DFT results

AgIn in P4mm, #99, relaxed from Cmm2; DFT-PBEsol; volume: 20.2 Å³/atom
ScAg₅ in C2/m, #12; DFT-r2SCAN; volume: 17.9 Å³/atom
Mo₂STe₃ in P3m1, #156, (0001) in-plane biaxial strain of +2%; rev-vdW-DF2; volume: 24.1 Å³/atom
VCrFe₄Pt₁₈ in I4/mmm, #139, (001) in-plane biaxial strain of -2.4%; PET-OMat-S (machine-learned potential) (remark: not the ground state); volume: 14.6 Å³/atom
W₂SnS₆ in P3m1, #156, (0001) in-plane biaxial strain of -1%; rev-vdW-DF2; volume: 19.2 Å³/atom
SrCuTeO₆ in P312, #149; DFT-r2SCAN; volume: 13.6 Å³/atom
CoPd5Si3 in I-4m2; DFT-HSE06; volume: 14.5 Å³/atom
La2AsSe in Pmmn; DFT-r2SCAN; volume: 29.1 Å³/atom
C2H4As4 in Cc; PET-MAD-S 1.6+D3(BJ) (machine-learned potential); volume: 15.7 Å³/atom
Ti₂Pt₃S₆Se₄ in P3m1, #156; rev-vdW-DF2; volume: 19.8 Å³/atom
Ba4SbTe2F in I4/mmm; DFT-PBEsol; volume: 39.2 Å³/atom
Ba₃Ta₂CrO₉ in P3̄m1, #164, uniaxially strained by -1% along [0001]; MACE-MPA-0 (machine-learned potential); volume: 13.9 Å³/atom
SrCdF4 in Cmcm; PET-OMat-S (machine-learned potential); volume: 18.2 Å³/atom
HgZnSeTe in P4̄m2, #115; DFT-r2SCAN; volume: 28.9 Å³/atom
HfV₃Mg₂C₂ in P3m1, #156; PET-OMat-S (machine-learned potential); volume: 14.7 Å³/atom
Ti2S3 in R-3, +3% uniaxial strain along [11-20]; r2SCAN+D3(BJ)-ATM; volume: 17.7 Å³/atom
Ag₂ZnSnSTe₃ in Cm, #8, (001) in-plane biaxial strain of -2%; PET-MAD-S 1.6+D3(BJ) (machine-learned potential); volume: 28.6 Å³/atom
InSb₃S₂Se₂Te₂ in Cm, #8; r2SCAN+D3(BJ); volume: 28.0 Å³/atom
Sn₆SSe₄Te in P3m1, #156; PET-OMat-S (machine-learned potential); volume: 28.3 Å³/atom
Y₂Ni₈SiGe in Immm, #71; PET-OMat-S (machine-learned potential); volume: 13.8 Å³/atom
normal spinel Mg₂SnO₄ in Fd3̄m, #227; DFT (LDA); volume: 10.9 Å³/atom
Al9Y3N2 in P-3m1; PBEsol+SOC; volume: 18.2 Å³/atom
C₈H₄Cl₂N₂ in C2/c, #15, P = 4 GPa; rVV10; volume: 10.1 Å³/atom [experimental value: C8H4Cl2N2 (C2/c) at ambient pressure: volume = 12.25 Å³/atom (120 K, diffraction)]
TiNb in Pmm2, #25; HISS (remark: doubtful: it relaxed to a cell whose proportions differ from the given one's by over 8%); volume: 17.7 Å³/atom